Calculated properties

[rVV10] Pd3TeSe5 (space group P3m1): enthalpy of formation = -0.26 eV/atom
[HSE06 hybrid DFT] dizirconium silicide (space group I4/mcm), (001) plane strained biaxially by -1.6%: V/N = 18.8 Å^3/atom; vs observed: unstrained Zr2Si (I4/mcm): volume = 19.29 Å³/atom (diffraction)